Computed values

- Y9Al3SO2 (P-3m1): HISS DOS near EF (about ±0.4 eV) 0.573 states/eV per atom
- Sr2LuFeO6 (Fm-3m): MACE-MPA-0+D3(BJ) (machine-learned potential) K0 128 GPa
- Be3Hg3SeTe5 (P3m1), +1% axial strain in the [0001] direction: HSE06 hybrid DFT calculated band gap 0.3 eV
- SnGeSi6 (I-4), +2.4% (100) biaxial strain, out-of-plane dimension fixed: TASK calculated minimum direct band gap 1.055 eV
- Zr3Cr2C2N3 (I4mm): PET-OMat-S (machine-learned potential) (remark: without LO-TO splitting) maximum zone-center phonon frequency (no LO-TO splitting) 709 1/cm
- Sc2FeVO6 (R3), -2.4% (0001) biaxial strain, out-of-plane dimension fixed: DFT (PBEsol) (remark: doubtful) DOS near EF (about ±0.2 eV) 0.344 states/eV per atom, spin polarization near the Fermi level -100 %, maximum site-projected spin moment 3.367 μ_B, energy relative to the unstrained structure 19.30 meV per atom, direction-averaged in-plane stress σip (positive for tension) -12.92 GPa
- YMg2La (Fm-3m): HSE06 hybrid DFT DOS near EF (about ±0.2 eV) 0.777 states/eV per atom, mean Fermi speed 4.351 10⁵ m/s
- Ta2Ir2Al (P4/mbm): TASK calculated band gap 0.0 eV
- SnHg2ZnTe4 (R3m): r2SCAN meta-GGA mean atomic volume 36 A^3/atom
- YAu2Cu3O6 (C2/m): HSE06 hybrid DFT calculated band gap 1.5 eV
- Sr2Bi2O2Se3 (C2/m): DFT (PBEsol) mean atomic volume 24 A^3/atom; vs measured: Sr2Bi2O2Se3 (P21/c): volume 24.33 Å³/atom (295 K, diffraction)
- fcc copper, +3% axial strain in the [001] direction: PET-OMat-S (machine-learned potential) mean atomic volume 12 A^3/atom; vs measured: unstrained Cu (Fm-3m): volume 11.50 Å³/atom (diffraction)
- Sc4CSeS2 (Imma), ordered, space group Imma, 62% unlike pairs: HSE06 hybrid DFT (remark: doubtful: it includes the strain energy of another functional's geometry) total-energy difference E − E(ordered Cmmm) 75.10 meV per atom
- lutetium monotelluride (LuTe) (P63/mmc): r2SCAN meta-GGA formation energy from the elements -1.3 eV per atom
- In2Al5As4Sb3 (R3m), +0.75% axial strain in the [0001] direction: PET-OMat-S (machine-learned potential) mean atomic volume 28 A^3/atom
- Cs2NiBrCl5 (I4mm), -1.2% (001) biaxial strain: sX-LDA calculated minimum direct band gap 1.608 eV